DFT results

| Formula | Symmetry | Case | Theory | Remark | Result | experiment |
|---|---|---|---|---|---|---|
| Fe2Co2Al3Si | P4/mmm | ε_[001] = +2%, uniaxial | MS-PBEl | - | D(E) averaged from about 0.2 eV below to about 0.2 eV above E_F 0.516 states/eV per atom; spin polarisation of the electronic states near the Fermi level -32.03 %; largest on-site spin moment 0.454 μB | - |
| Magnéli phase V9O17 | - | - | r²SCAN+SOC | - | total magnetic moment per atom 0.42 μ_B/atom | - |
| C2H12B2N2 | P2_1/c | at 6 GPa | rVV10 | - | volume 5.9 Å³ per atom | C2H12B2N2 (P21/c) at ambient pressure: volume = 7.55 Å³/atom (100 K, diffraction) |
| gallium orthoniobate (GaNbO4) | Cmmm | - | PBEsol | - | volume 10.9 Å³ per atom | GaNbO4 (C2): volume = 12.59 Å³/atom (diffraction) |
| SrPd5 | F-43m | - | PBEsol | - | D(E) averaged from about 0.2 eV below to about 0.2 eV above E_F 0.794 states/eV per atom; isotropic shear modulus μ (Hill approximation) 41.67 GPa; Hill-averaged Young's modulus 112.8 GPa; elastic stiffness constant C11 173.4 GPa; elastic stiffness constant C12 106.1 GPa; elastic stiffness constant C44 48.07 GPa | - |
| lead(II) carbonate (PbCO3) | Pmmn | - | TASK | doubtful | hole conductivity effective mass (directional harmonic mean) 2.980 m0 | - |
| Li2Ta2SeTe3 | P3m1 | at 4 GPa | MGGAC | - | calculated bandgap energy 0.83 eV | - |
| C2H6Zn | P2_1/c | at 6 GPa | G0W0+BSE | - | ground-state direct-exciton binding energy 0.796 eV; refractive index at 589 nm including excitonic effects 2.001 | - |
| Ge2H6Cl5SeTa | Cmc21 | - | rVV10 | - | volume 19.6 Å³ per atom | - |
| Ti2ZrMoS8 | P2/m | on the lattice of Ti2ZrMoSe8 | r²SCAN+rVV10 | - | D(E) averaged from about 0.4 eV below to about 0.4 eV above E_F 0.236 states/eV per atom; spin polarisation of the electronic states near the Fermi level 83.96 %; largest on-site spin moment 1.577 μB | - |
| Pt2CuAl | Pmmm | - | SevenNet-0 (machine-learned potential) | - | bulk modulus 191 GPa | - |
| tetradymite-type Bi2Te2Se | R-3m | +0.75% uniaxial strain along [1-100] | LDA | - | volume 31.3 Å³ per atom | - |
| Mn2NiSn | P4/mmm | - | r²SCAN | without LO-TO splitting | top zone-centre optical mode 262 1/cm | - |
| SnGe2STe2 | P-3m1 | at 3 GPa | LDA | - | volume 23.9 Å³ per atom | - |
| ilmenite zinc tin trioxide | - | applied [11-20]–[0001] shear of +0.75% | r²SCAN | - | ⟨d_NN⟩ 2.034 Å; distance from oxygen to the closest atom in its first coordination shell 2.029 Å; longest O–X distance (X = first-shell neighbor) 2.307 Å | - |
| diiron silicide (Fe2Si) | P-62m | at 1.5 GPa | WC | - | total magnetic moment per atom 1.23 μ_B/atom | - |
| K5CuAs2 | R-3m | - | PET-OMat-S (machine-learned potential) | - | wavenumber of the lowest-lying optical phonon at the Brillouin zone centre (negative if imaginary) 43.16 1/cm | - |
| Na2NiS2 | Ibam | - | PET-OMat-S (machine-learned potential) | not the ground state | bulk modulus 36 GPa | - |
| Co2NiAl3 | P4/mmm | - | PBEsol+SOC | - | calculated bandgap energy 0.00 eV | - |
| BeCdGeO4 | I-4 | - | TM | - | volume 12.0 Å³ per atom | - |
| trimanganese silicide (Mn3Si) | Pm-3n | at 2 GPa | LDA | - | D(E) averaged from about 0.2 eV below to about 0.2 eV above E_F 1.485 states/eV per atom; spin polarisation of the electronic states near the Fermi level 26.32 %; largest on-site spin moment 0.405 μB | Mn3Si (DO3, Fm-3m) at ambient pressure: ordered moment = 0.19 μB (for Mn, A,C site) |
| Pt2AuSn4 | R-3m | +1% biaxial strain in the (0001) plane | PET-OMat-S (machine-learned potential) | - | E_strained − E_unstrained 1.868 meV atom⁻¹; average of the two in-plane principal stresses (tension taken as positive) 1.302 GPa | - |
| Ni3Ag3Sn2 | P4mm | -1.2% biaxial strain in the (001) plane | r²SCAN | - | D(E) averaged from about 0.2 eV below to about 0.2 eV above E_F 0.549 states/eV per atom; average of the two in-plane principal stresses (tension taken as positive) -0.151 GPa | - |
| Ag2Si3 | P-3m1 | - | AM05 | - | ΔH_f 0.34 eV/atom | - |
| In2AlN2As | P3m1 | - | r²SCAN | - | extinction coefficient k at 193 nm 1.593 | - |
| HfCo2Ga | P4/mmm | - | RPA@PBEsol | doubtful: it includes the strain energy of another functional's geometry | total-energy difference E − E(ordered Fm-3m) 102.6 meV atom⁻¹ | - |
| CeCu3B2 | P6/mmm | - | PET-OMat-S (machine-learned potential) | - | volume 12.4 Å³ per atom | - |
| WPtNi4Si6 | P4mm | - | PBEsol | - | ΔH_f -0.47 eV/atom | - |
| CoNi4Cu3 | Cmm2 | - | EAM (force field) | - | volume 11.3 Å³ per atom | - |
| Al2Ti2O7 | C2/c | uniaxial [001] strain of +2.25%, laterally clamped | r²SCAN | - | m_e* 2.45 m0 | - |
| Co3CuNi2 | P3m1 | using the Co3PtNi2 cell parameters | r²SCAN | - | total magnetic moment per atom 1.14 μ_B/atom | - |
| cadmium hafnate (CdHfO3) | R3c | R3 chemical order, 100% hetero-pairs | HSE06 | - | volume 12.7 Å³ per atom | - |